First-principles data

Ge₄Sn [I4̄m2] by DFT (r2SCAN) => density of states N(E) averaged over approximately E_F ± 0.2 eV 0.020 states/eV per atom
CuAlSSe [R3m], -1.5% biaxial strain in the (11-20) plane by DFT (PBE) (remark: without LO-TO splitting) => highest-frequency Γ mode without LO–TO splitting 510 cm⁻¹
KCrAs2O7 [C2], -3% biaxial strain in the (001) plane by DFT (PBEsol) (remark: doubtful: the cells may differ in a second way, such as a distortion that only some of them made, so their differences needn't come from the stated change) => unit-cell parameter a 7.467 Å, lattice parameter c 7.866 Å, density 3.040 g cm⁻³, mean nearest-neighbor separation 1.819 Å, distance from oxygen to the closest atom in its first coordination shell 1.697 Å, longest O bond length in the first coordination shell 1.786 Å
GeBiSbSe₄ [I4̄m2] by DFT (PBEsol) => unit-cell parameter a 5.708 Å, lattice parameter c 11.17 Å, density 6.566 g cm⁻³, mean nearest-neighbor separation 2.808 Å
GaAlSc₂N₄ [Pm] by SevenNet-l3i5 (machine-learned potential) => bulk elastic modulus 148 GPa
delta′-dititanium nitride by LAK => density of states N(E) averaged over approximately E_F ± 0.2 eV 0.400 states/eV per atom
hcp Ir [P63/mmc] by DFT (r2SCAN) => V/N 14 Å³ per atom [measured: Ir (Fm-3m): volume 14.15 Å³/atom (diffraction)]
SnCu₃CdSiO₈ [R3m], -3% biaxial strain in (0001), no Poisson relaxation by DFT (PBEsol) => net spin moment 0.2 μ_B/atom
Bi2Sb2S3Se3 [R3m], at 2 GPa by PBE+D3(BJ) => change in cell volume -4.396 %
Cd6S3SeTe2 [Pmm2] by Stillinger-Weber (force field) => Hill shear modulus 28.84 GPa, E_VRH 72.93 GPa, Poisson's ratio (Voigt–Reuss–Hill average) 0.264, aggregate compressional wave velocity V_P 4.069 km/s, polycrystalline shear wave velocity 2.303 km/s, Θ_D (elastic) 250.8 K
MoWTa [Fmm2], +0.8% (001) biaxial strain by PET-OMat-S (machine-learned potential) => energy difference ΔE with respect to the unstrained lattice 2.277 meV atom⁻¹, mean biaxial stress (tension positive) 2.705 GPa
Pb3Se2Te [Immm] by DFT (PBEsol) => V/N 30 Å³ per atom
MoZrS₄ [P6̄m2] by LDA (VWN) (remark: doubtful) => density of states N(E) averaged over approximately E_F ± 0.2 eV 0.174 states/eV per atom
ZrSi₂O₆ [C2] by SCAN => computed E_g^dir 5.998 eV
GeSi₃ [R3m], -1.2% (0001) biaxial strain by GW (G0W0 from PBE) => computed E_g^dir 1.954 eV
Sr₂F₃Cl [R3m] by SevenNet-0 (machine-learned potential) => lowest optical-branch frequency at the BZ center (negative for an imaginary mode) 69.69 cm⁻¹